{"compound": "O₈TaTiV₂", "space_group": "#8", "system": "ε_biax = -3% in the (001) plane", "method": "PBEsol0", "largest local spin magnetic moment μ_spin [μB]": 1.370}
{"compound": "Ni₃O₁₀Y₄", "space_group": "#139", "method": "r2SCAN meta-GGA", "largest local spin magnetic moment μ_spin [μB]": 1.270}
{"compound": "MnSb2O6", "space_group": "P321", "method": "PBE+U", "largest local spin magnetic moment μ_spin [μB]": 4.630, "measured": "ordered moment = 4.12 μB (for Mn, 6 K, neutron powder diffraction)"}
{"compound": "orthorhombic chromium vanadate", "space_group": "#63", "method": "HSEsol", "largest local spin magnetic moment μ_spin [μB]": 2.878, "measured": "ordered moment = 2.1 μB (powder, for Cr, 4.2 K, low-resolution neutron diffraction)"}
{"compound": "CoGe₁₂Lu₄Ni₂", "space_group": "#25", "method": "DFT (PBE)", "largest local spin magnetic moment μ_spin [μB]": 0.000}
{"compound": "lithium iron phosphate (LiFePO₄)", "space_group": "#82", "system": "alternating spin-up and spin-down (001) planes", "method": "DFT (PBE)", "largest local spin magnetic moment μ_spin [μB]": 3.508, "ΔE relative to the FM-initialized calculation [meV per Fe atom]": -7.08, "measured": "LiFePO4 (olivine, Pnma): ordered moment = 3.93 μB (single crystal, for Fe, 10 K, single-crystal neutron diffraction)"}
{"compound": "Ni4Ti4Ge7", "space_group": "I4/mmm", "method": "DFT (PBE)", "largest local spin magnetic moment μ_spin [μB]": 0.000}
{"compound": "AsCrSe₄", "system": "ultrathin sheet, biaxial in-plane strain ε = -3%", "method": "HSEsol", "remark": "doubtful: the k-mesh, or the interpolation on it, may be too coarse", "largest local spin magnetic moment μ_spin [μB]": 2.934}
{"compound": "F₆NaVZn", "space_group": "#102", "method": "r2SCAN meta-GGA", "largest local spin magnetic moment μ_spin [μB]": 1.860}
{"compound": "sodium cobalt silicate (Na₂CoSiO₄)", "space_group": "#12", "method": "DFT (PBE)", "largest local spin magnetic moment μ_spin [μB]": 2.518, "measured": "Na2CoSiO4 (phase not stated): ordered moment = 2.7 μB (for Co, 1.2 K)"}
{"compound": "CoCs₂Na₃O₄", "space_group": "#72", "method": "r2SCAN meta-GGA", "largest local spin magnetic moment μ_spin [μB]": 2.880}
{"compound": "MnI2", "space_group": "C2/m", "method": "DFT (PBE)", "largest local spin magnetic moment μ_spin [μB]": 4.222, "measured": "MnI2 (trigonal, P-3m1): ordered moment = 4.6 μB (for Mn, 1.3 K)"}
{"compound": "SrNiSi2O6", "space_group": "C2/c", "method": "DFT (PBEsol)", "largest local spin magnetic moment μ_spin [μB]": 1.650}
{"compound": "MnSe₅Zn₄", "space_group": "#160", "method": "DFT (PBE)", "largest local spin magnetic moment μ_spin [μB]": 4.155, "hole eff. mass (directional harmonic avg.) [m_e]": 0.328}
{"compound": "MoVS2Se2", "space_group": "P3m1", "system": "-3% biaxial strain in the (0001) plane", "method": "PBE+D3(BJ)", "largest local spin magnetic moment μ_spin [μB]": 0.639, "strain energy per atom [meV atom⁻¹]": 24.77, "half-trace of the in-plane stress tensor (compression negative) [GPa]": -7.398}
{"compound": "BaCr₂Ni₂O₈", "space_group": "#1", "method": "r2SCAN meta-GGA", "largest local spin magnetic moment μ_spin [μB]": 1.630}
{"compound": "hexagonal elpasolite CrCs₂F₆Na", "method": "r2SCAN meta-GGA", "largest local spin magnetic moment μ_spin [μB]": 2.870}
{"compound": "MoO₆Sr₂Ti", "space_group": "#87", "method": "DFT (PBE)", "remark": "doubtful", "largest local spin magnetic moment μ_spin [μB]": 0.245}
{"compound": "NaNbNiO₄", "space_group": "#95", "method": "PBE+U", "largest local spin magnetic moment μ_spin [μB]": 1.820}
{"compound": "EuGa₂S₂Se₂", "space_group": "#6", "system": "ε_biax = +1.5% in the (001) plane", "method": "DFT (PBE)", "largest local spin magnetic moment μ_spin [μB]": 6.648, "strain energy per atom [meV atom⁻¹]": 1.792, "half-trace of the in-plane stress tensor (compression negative) [GPa]": 0.836}
{"compound": "Li3Fe3TeO8", "space_group": "R-3m", "system": "+1.6% uniaxial strain along [0001], other dimensions held", "method": "r2SCAN+rVV10", "largest local spin magnetic moment μ_spin [μB]": 3.836}
{"compound": "LuMn₆NaO₈", "space_group": "#146", "method": "r2SCAN meta-GGA", "largest local spin magnetic moment μ_spin [μB]": 4.420}
{"compound": "layered Li₂MnO₃", "space_group": "#12", "system": "at p = 12 GPa", "method": "DFT (PBEsol)", "largest local spin magnetic moment μ_spin [μB]": 2.734, "measured": "Li2MnO3 (C2/m) at ambient pressure: ordered moment = 2.345 μB (for Mn, 6 K, neutron powder diffraction)"}
{"compound": "nickel phosphorus triselenide (NiPSe₃)", "space_group": "#146", "system": "ε_biax = +0.75% in the (0001) plane", "method": "TASK", "largest local spin magnetic moment μ_spin [μB]": 1.397}
{"compound": "SrMnO3", "space_group": "Pm-3m", "system": "on the lattice of SrVO3", "method": "r2SCAN meta-GGA", "largest local spin magnetic moment μ_spin [μB]": 2.746, "measured": "unstrained SrMnO3 (cubic perovskite, Pm-3m): ordered moment = 2.6 μB (for Mn)"}
{"compound": "Cr3ZnFe8O16", "space_group": "P-4m2", "method": "r2SCAN meta-GGA", "largest local spin magnetic moment μ_spin [μB]": 4.070}
{"compound": "SrGeCrNbO6", "space_group": "F-43m", "method": "r2SCAN meta-GGA", "largest local spin magnetic moment μ_spin [μB]": 2.740}
{"compound": "Cr₂Nb₄Si₅", "space_group": "#72", "method": "DFT (PBE)", "largest local spin magnetic moment μ_spin [μB]": 0.310}
{"compound": "AlTe₄V", "system": "ultrathin sheet", "method": "HSE06 hybrid DFT", "largest local spin magnetic moment μ_spin [μB]": 1.643}
{"compound": "Ag₁₂As₇Eu₂", "space_group": "#174", "method": "PBE+U", "largest local spin magnetic moment μ_spin [μB]": 6.720}
{"compound": "O₆RuSnSr₂", "space_group": "#87", "method": "r2SCAN meta-GGA", "largest local spin magnetic moment μ_spin [μB]": 1.500}
{"compound": "Cr₂F₉O₃V₂", "space_group": "#5", "method": "PBE+U", "largest local spin magnetic moment μ_spin [μB]": 2.900}